Simulation summary

When C2Cr3Fe3Ni2 (#115) (uniaxial strain ε = +0.8% along [110]) is calculated with PET-OMat-S (machine-learned potential), the cell volume per atom is 10.6 A^3/atom.
Experiment gives unstrained AlO3Y (P63/mmc) a volume of 12.34 Å³/atom (diffraction). We ran DFT (PBEsol) on YAP (AlO3Y) (uniaxial strain ε = -1% along [001]) and found that its cell volume per atom is 10.1 A^3/atom.
We ran rev-vdW-DF2 on AuCl6LiTa (#146) and found that its cell volume per atom is 23.0 A^3/atom.
As measured, BMo (I41/amd) has a volume of 10.23 Å³/atom (diffraction). We ran DFT (PBEsol) on orthorhombic BMo and found that its cell volume per atom is 10.2 A^3/atom.